First-principles data

Nb₂Fe (#140), Mn(Fe), 1 of 8 replaced by DFT-LDA → density of states N(E) averaged over approximately EF ± 0.4 eV 1.208 states/eV per atom
RhAuSn2 (P-3m1) by r2SCAN meta-GGA → density of states N(E) averaged over approximately EF ± 0.4 eV 0.441 states/eV per atom
LaYNi4Sn2 (P-6m2) by DFT (PBEsol) → formation energy -0.51 eV per atom
Ta₂RuCoSi₂ (112̄0) (#166), d_slab = 7.8 Å by HSE06 hybrid DFT (remark: doubtful: it includes the strain energy of another functional's geometry) → surface energy 2.11 J/m2
TiNbC₂ (#123), Ti(Nb) (q = 0), relative to the pure elements, supercell of 32 atoms by PET-MAD-S 1.6 (machine-learned potential) → formation energy -0.73 eV
Zn₇S₄Se₃ (#146), P(Se), 1 of 6 replaced by DFT (PBEsol) → substitutional energy 2.04 eV
Cu₂InSn (001) (#59), d_slab = 21.3 Å by SOGGA → work function φ 3.92 eV
Ba₄MnCuSi₆ (#42) by DFT (PBEsol) (remark: not the ground state) → calculated band gap Eg 0.00 eV
PtPdSi (#62), V(Si) (q = 0), relative to the pure elements, supercell of 24 atoms by rMS-RPBEl (remark: doubtful: it includes the strain energy of another functional's geometry) → formation energy 2.94 eV
CsTi₅Se₈ (#12), Bi(Se) (site 3 of 4), 1 of 16 replaced by DFT (PBEsol) → substitutional energy 2.51 eV
Cu₂C₃S₃ (#2), Pt(S) (site 2 of 3), 1 of 12 replaced by AM05 (remark: doubtful: it includes the strain energy of another functional's geometry) → substitutional energy 2.14 eV
CsO₄Br (#141) by HSE06 hybrid DFT → cell volume per atom 21.1 Å³ per atom [experiment: volume 20.42 Å³/atom (diffraction)]
CaPtP (P213), (110) surface, 8.7 Å film by TASK → work function φ 2.14 eV
Nb₈Ge (110) (#69), d_slab = 8.3 Å by r2SCAN+rVV10 → work function φ 3.91 eV
CoSn, film, in (101̄0) orientation,, ca. 10 Å thick, outermost tin exchanged for lead by HSE06 hybrid DFT → net magnetic moment μ 0.67 Bohr magnetons per atom
Ta5Nb2Ni6 (R-3m), (10-11) surface, 4.2 Å film by HISS (remark: doubtful: it includes the strain energy of another functional's geometry) → surface energy 2.89 J/m2